First-principles data

Compound	Symmetry	System	Functional	Remark	Top optical phonon [cm-1]	measured
C15 TaV2	-	+1.6% biaxial strain in the (111) plane	DFT (PBEsol)	without LO-TO splitting	366	-
Mo2P3	P-6m2, no. 187	-	PET-MAD-S 1.6 (machine-learned potential)	without LO-TO splitting	549	-
Mg2Y3Zn	P-3m1, no. 164	-	PET-OMAD-S (machine-learned potential)	without LO-TO splitting	239	-
ZrAg5O3	P31m	-	SevenNet-0 (machine-learned potential)	without LO-TO splitting	641	-
L12 Ni3Al	-	-1% uniaxial strain along [001]	EAM (force field)	without LO-TO splitting	375	-
Pb2Ge2STe3	R3m, no. 160	-	r2SCAN meta-GGA	without LO-TO splitting	203	-
CaAu2Te2	P-3m1, no. 164	-	rev-vdW-DF2	without LO-TO splitting	178	-
Sr2CN2F2	P-3m1, no. 164	-	optB88-vdW	without LO-TO splitting	2071	-
InGa3P3Sb	Pm	-	PET-OMat-S (machine-learned potential)	without LO-TO splitting	329	-
TaNbAsP3	Cm, no. 8	-	r2SCAN meta-GGA	without LO-TO splitting	392	-
ZnGa2SnN4	I-42m, no. 121	-	r2SCAN meta-GGA	without LO-TO splitting	673	-
Na2KPS4	I-42m, no. 121	on the lattice of Na2TlPS4	r2SCAN meta-GGA	without LO-TO splitting	535	-
AgMnO2	C2/m, no. 12	+2% biaxial strain in the (100) plane	r2SCAN meta-GGA	not the ground state; without LO-TO splitting	626	-
LiLaAg2	R-3m, no. 166	-	r2SCAN meta-GGA	without LO-TO splitting	350	-
VAu	P2_1/m, no. 11	-	PET-OMAD-S (machine-learned potential)	without LO-TO splitting	281	-
Sr2CaO3	P-3m1, no. 164	+1% biaxial strain in the (0001) plane	PET-OMat-S (machine-learned potential)	without LO-TO splitting	441	-
Ta3Rh5	Cmmm, no. 65	+1.6% biaxial strain in the (001) plane, other dimensions held	r2SCAN meta-GGA	without LO-TO splitting	197	-
Rh2O3(II)-type Ga2O3	-	+1% biaxial strain in the (010) plane, other dimensions held	DFT (PBEsol)	without LO-TO splitting	686	unstrained Ga2O3 (monoclinic beta, C2/m): highest zone-centre phonon 766.7 cm⁻¹ (single crystal, 300 K, Raman scattering)
Al2In2PAs3	C2/m, no. 12	+3.6% biaxial strain in the (001) plane	CHGNet 0.3.0 (machine-learned potential)	without LO-TO splitting	254	-
Fe2Al3Ga	C2, no. 5	-1% biaxial strain in the (001) plane	CHGNet 0.3.0 (machine-learned potential)	without LO-TO splitting	370	-
Sn4S3SeTe4	P3m1	-	rVV10	without LO-TO splitting	253	-
Ag2HgGeTe4	I-4, no. 82	+0.75% biaxial strain in the (001) plane	DFT (PBEsol)	without LO-TO splitting	204	-
BeZn5S4Te2	Cm	-	PET-MAD-S 1.6 (machine-learned potential)	without LO-TO splitting	496	-
RhNiCuIn	F-43m, no. 216	-	DFT (PBEsol)	without LO-TO splitting	226	-
Al4NP2As	R3m	-	DFT-LDA	without LO-TO splitting	689	-
BaFeSeO6	P312, no. 149	on the lattice of BaFeTeO6	r2SCAN meta-GGA	doubtful: the run may have ended in a false, metastable or unconverged electronic or spin state; without LO-TO splitting	793	-
AgAuCl4	C2/c, no. 15	+2% biaxial strain in the (001) plane, other dimensions held	rVV10	without LO-TO splitting	318	-
MnAu2	Immm, no. 71	on the lattice of MnPt2	r2SCAN meta-GGA	without LO-TO splitting	232	-
HfZnGa2	P4/mmm, no. 123	-	DFT-LDA	without LO-TO splitting	225	-
InGaB2P4	Amm2	-	DFT (PBEsol)	without LO-TO splitting	659	-
CaScAu2Ga2	P-3m1	-	PET-OMAD-S (machine-learned potential)	without LO-TO splitting	218	-
Hf2MoPd	Fm-3m, no. 225	-	PET-OMAD-S (machine-learned potential)	without LO-TO splitting	181	-